DFT results

Crystal & Space group & System & experiment & Theory & Result \\
\hline
B2 AlCo & Pm-3m, cubic & - & a = 2.854 Å (β), density 6.04 g/cm³ (given as specific gravity) & DFT (PBEsol) & unit cell dimension a 2.822 Å; theoretical density 6.345 g/cm^3; average distance from each atom to its closest neighbor 2.444 Å; shortest interatomic contact 2.444 Å \\
ZnMnS2 & Cm, monoclinic & - & - & DFT (PBE) & unit cell dimension a 6.626 Å; lattice parameter b 3.880 Å; lattice parameter c 6.772 Å \\
GeSi2C2Sn & I-4m2 & - & - & DFT (PBE) & unit cell dimension a 3.516 Å; lattice parameter c 15.34 Å; theoretical density 4.755 g/cm^3; average distance from each atom to its closest neighbor 2.096 Å; shortest interatomic contact 2.010 Å \\
NbCoO4 & C2/m, monoclinic & - & a = 12.129, b = 3.749, c = 6.512 Å (on the paper's own axes) & DFT (PBEsol) & unit cell dimension a 12.09 Å; lattice parameter b 3.776 Å; lattice parameter c 6.410 Å; theoretical density 5.148 g/cm^3; average distance from each atom to its closest neighbor 1.843 Å; lattice parameter β (conventional cell) 107.8 deg \\
Ge5Si & R3, rhombohedral & As on the Si site (site 2 of 2), site fraction 1/4 & - & DFT (PBE) & unit cell dimension a 7.034 Å; lattice parameter c 19.86 Å; average of the 4 shortest interatomic distances from the doping site 2.552 Å; ΔV_atom/V_atom 1.591 % \\
CuAl & - & (10-10)-cut slab, film thickness ~7 Å, {211}-oriented with respect to the parent cubic axes & - & DFT (PBEsol) & unit cell dimension a 2.743 Å; lattice parameter b 12.19 Å; average distance from each atom to its closest neighbor 2.474 Å; out-of-plane distance between the outermost atoms 6.230 Å \\
InSc3N4 & Fmmm, orthorhombic & O on the N site (site 2 of 3), site fraction 1/16 & - & DFT (PBE) & unit cell dimension a 6.433 Å; lattice parameter b 9.121 Å; lattice parameter c 12.92 Å; average of the 6 shortest interatomic distances from the doping site 2.331 Å; ΔV_atom/V_atom -0.239 % \\
SiGe & Pm & - & - & DFT (PBE) & unit cell dimension a 6.524 Å; lattice parameter b 3.950 Å; lattice parameter c 6.847 Å \\
trigonal Se & P3_221, trigonal & - & a = 4.368, c = 4.958 Å (trigonal chain structure, x-ray diffraction) & PBE+D3(BJ) & unit cell dimension a 4.060 Å; lattice parameter c 5.135 Å \\
VCr2Te4 & C2/m, monoclinic & - & - & DFT (PBE) & unit cell dimension a 13.99 Å; lattice parameter b 4.012 Å; lattice parameter c 6.981 Å; theoretical density 6.431 g/cm^3; average distance from each atom to its closest neighbor 2.748 Å; lattice parameter β (conventional cell) 118.7 deg \\
Mo2PAs3 & Cm, monoclinic & Si on the As site (site 1 of 3), 16.7% Si doping & - & DFT (PBEsol) & unit cell dimension a 8.912 Å; lattice parameter b 3.224 Å; lattice parameter c 7.581 Å; average of the 8 shortest interatomic distances from the doping site 2.716 Å; ΔV_atom/V_atom -1.196 % \\
Cd4Hg2S3Se3 & P3m1 & - & - & DFT (PBE) & unit cell dimension a 4.308 Å; lattice parameter c 21.09 Å \\
GeSiO4 & C2 & - & - & DFT (PBEsol) & unit cell dimension a 8.925 Å; lattice parameter b 5.055 Å; lattice parameter c 8.425 Å; theoretical density 2.878 g/cm^3; average distance from each atom to its closest neighbor 1.674 Å; lattice parameter β (conventional cell) 90.87 deg \\
Al5AgS8 & F-43m, cubic & - & - & DFT (PBE) & unit cell dimension a 10.18 Å \\
Mg2HgZnSe4 & Cm & - & - & DFT (PBEsol) & unit cell dimension a 15.44 Å; lattice parameter b 4.184 Å; lattice parameter c 7.217 Å; theoretical density 5.062 g/cm^3; average distance from each atom to its closest neighbor 2.519 Å; lattice parameter β (conventional cell) 117.5 deg \\
Al4CuIr & R-3m, rhombohedral & - & - & r2SCAN meta-GGA & unit cell dimension a 4.097 Å; lattice parameter c 20.23 Å \\
Bi2Pt & P31m, trigonal & - & a = 6.571, c = 6.159 Å (trigonal layered, single crystal) & r2SCAN meta-GGA & unit cell dimension a 6.629 Å; lattice parameter c 6.343 Å \\
SnTi3O8 & Immm, orthorhombic & N on the O site (site 1 of 3), 3.12% N doping & - & r2SCAN meta-GGA & unit cell dimension a 6.043 Å; lattice parameter b 6.599 Å; lattice parameter c 6.569 Å; average of the 3 shortest interatomic distances from the doping site 2.052 Å; ΔV_atom/V_atom 0.723 % \\
GaInSeTe & P-6m2, hexagonal & - & - & PBE+D3(BJ) & unit cell dimension a 4.060 Å; lattice parameter c 16.46 Å \\
InScO3 & R3c, rhombohedral & - & - & r2SCAN meta-GGA & unit cell dimension a 5.412 Å; lattice parameter c 14.46 Å; theoretical density 5.643 g/cm^3; average distance from each atom to its closest neighbor 2.077 Å; mean interatomic distance between indium and its 6 nearest neighbouring atoms 2.197 Å \\
γ-Ta5Si3 & - & Nb on the Ta site (8-fold site), site fraction 1/20 & - & DFT (PBEsol) & unit cell dimension a 7.469 Å; lattice parameter c 5.219 Å; average of the 8 shortest interatomic distances from the doping site 2.628 Å; ΔV_atom/V_atom -0.007 % \\
TiScN2 & P3m1, trigonal & S on the N site (site 1 of 6), 16.7% S doping & - & DFT (PBEsol) & unit cell dimension a 3.121 Å; lattice parameter c 15.69 Å; average of the 6 shortest interatomic distances from the doping site 2.537 Å; ΔV_atom/V_atom 8.840 % \\
SnSi3C4 & P-43m, cubic & Ga on the Sn site, site fraction 1/8 & - & r2SCAN meta-GGA & unit cell dimension a 4.514 Å; average of the 4 shortest interatomic distances from the doping site 2.012 Å; ΔV_atom/V_atom -0.800 % \\
CdRbF3 & Pm-3m, cubic & - & a = 4.398 Å (cubic perovskite, x-ray diffraction), density 4.971 g/cm³ (perovskite (cubic), 298 K, X-ray) & DFT (PBE) & unit cell dimension a 4.503 Å; theoretical density 4.636 g/cm^3; average distance from each atom to its closest neighbor 2.438 Å; mean interatomic distance between rubidium and its 12 nearest neighbouring atoms 3.184 Å \\